Benchmark for C10H7N3O (P-1)

### Volume
| source | value | notes |
|---|---|---|
| r²SCAN+rVV10 | 9.64 Å³/atom | calculated |
| measured | 10.15 Å³/atom | 120 K, diffraction |